Simulation summary

crystal; symmetry; case; method; remark; result; experiment
YSeF; Pnma; -; r2SCAN meta-GGA; doubtful; mean atomic volume 21.9 Å3/atom; volume 21.28 Å³/atom (diffraction)
Sr6ZrSe8; Fm-3m; -; PET-OMAD-S (machine-learned potential); -; "lowest optical phonon frequency at Γ (imaginary shown as negative) 64.13 cm⁻¹; mean κ_lat (T = 300 K) 3.438 W/(m K); directionally averaged lattice thermal conductivity at 300 K without isotope scattering 3.488 W/(m K)"; -
Sn3GeS2Se6; P3m1; +1.6% biaxial strain in the (0001) plane; HSE06+D3(BJ); -; theoretical band gap E_g 0.72 eV; -
Na2AgAuF4; Pm; -; r2SCAN meta-GGA; doubtful: the cell and its end members may not have kept one structure; mixing energy relative to NaAgF2 and NaAuF2 in the P21/m structure 18.36 meV/atom; -
Rb4H3I; Pm-3m; -; GGA-PBEsol; doubtful: the cell and its end members may not have kept one structure; mixing energy relative to RbI and RbH in the Fm-3m structure 120.0 meV/atom; -
AuSnSb; F-43m; -; revTPSS; -; mean atomic volume 25.5 Å3/atom; -
Fe8Co2InSn; I4/mmm; -; GGA-PBEsol; -; "transverse elastic wave velocity in the polycrystal 2.902 km s⁻¹; Θ_D (elastic) 418.1 K"; -
Ba5SSe4; Immm; -; OFR2; -; harmonic average of the effective mass of holes over crystal directions 0.531 m_0; -
MgCuF4; P2_1/c; -; PBE0; without LO-TO splitting; ω_max(Γ) 545 cm⁻¹; -
V3Cu4; P6/mmm; -; GGA-PBEsol; -; "elastic stiffness constant C33 313.5 GPa; elastic stiffness constant C44 14.74 GPa; isotropic Poisson ratio (VRH) 0.391"; -
Na2LiAgAu2C6; C2; -; HSE06 hybrid DFT; -; theoretical band gap E_g 3.04 eV; -
Sn2GeSi5; P3m1; -; r2SCAN meta-GGA; -; heat of formation 0.15 eV atom⁻¹; -
MgLaCu2Zn2; P-3m1; -; HSE06 hybrid DFT; -; mean atomic volume 19.2 Å3/atom; -
LaSc3; Cmmm; -; HSE06 hybrid DFT; without LO-TO splitting; ω_max(Γ) 197 cm⁻¹; -
HfAuGa; F-43m; +2% (001) biaxial strain; r2SCAN meta-GGA; -; mean atomic volume 20.3 Å3/atom; -
Ta2Zr2MoP5; P-6m2; -; GGA-PBEsol; -; "lowest optical phonon frequency at Γ (imaginary shown as negative) 79.15 cm⁻¹; phonon-limited basal-plane resistivity at 300 K 49.95 μΩ·cm; phonon-induced electrical resistivity in the c direction at 300 K 315.2 μΩ·cm; electron-phonon coupling parameter 0.404; electron mean free path at 300 K 3.176 nm"; -
WNbCN; Pmma; at the lattice parameters of TaNbCN; GGA-PBEsol; -; bulk resistivity at room temperature 20.1 μΩ·cm; -
Bi2In2S; R-3m; -; HSE06 hybrid DFT; -; average DOS within approximately ±0.2 eV of the Fermi level 0.411 states/eV per atom; -
CO2; Pnma; -; M06-2X; -; theoretical band gap E_g 11.03 eV; -
V7Pt; I4/mmm; -; GGA-PBEsol; -; "average DOS within approximately ±0.2 eV of the Fermi level 0.718 states/eV per atom; G_H 85.49 GPa; E_VRH 227.2 GPa; elastic stiffness constant C11 322.8 GPa; elastic stiffness constant C12 189.7 GPa; elastic stiffness constant C13 150.0 GPa"; -
AlBAs2; P-4m2; ε_biax = +1.5% in the (001) plane, all other strains zero; GGA-PBEsol; -; lowest optical phonon frequency at Γ (imaginary shown as negative) 75.51 cm⁻¹; -
Tl2PtBr5Cl; I4mm; -; SevenNet-0 (machine-learned potential); -; mean atomic volume 31.4 Å3/atom; -
Ti2Fe3P2; R3m; at the lattice parameters of Ti2Ru3P2; PBEsol+U; -; theoretical band gap E_g 0.92 eV; -
VMo; P4/nmm; -; HSE06 hybrid DFT; -; theoretical band gap E_g 0.00 eV; -
AgAl7; C2/m; -; WC; -; theoretical band gap E_g 0.00 eV; -
InGa2N3; P3m1; +1.2% (0001) biaxial strain; SevenNet-l3i5 (machine-learned potential); -; mean atomic volume 13.4 Å3/atom; -
pyrite-type GeN2; -; -; RS-DDH; -; theoretical lowest direct bandgap 4.329 eV; -
Sr6ZrO8; Fm-3m; -; HSE06 hybrid DFT; -; theoretical lowest direct bandgap 5.315 eV; -
Ga3In2P4Sb; Cm; -; HSE03; -; "theoretical lowest direct bandgap 1.196 eV; harmonic average of the effective mass of holes over crystal directions 0.173 m_0"; -
Rb3AuCl2; Immm; -; SG4; -; heat of formation -1.23 eV atom⁻¹; -
Mg2ZnO3; I4/mmm; -; PBEsol0; -; theoretical band gap E_g 5.06 eV; -
Sn3GeSi6; R3m; -; r2SCAN+D3(BJ)-ATM; doubtful: the gap is so narrow that the bands may be crossed or inverted; theoretical band gap E_g 0.11 eV; -